Computed values

1. PbBr₂ (plumbous bromide) [R3̄m]: HSE theoretical min. direct gap 3.414 eV; vs measured: PbBr2 (Pnma): band gap = 4.1 eV (8 K, two-photon excitation spectroscopy)
2. BaMg2Hg3O6 [C2/m]: DD-RSH-CAM+SOC theoretical min. direct gap 4.460 eV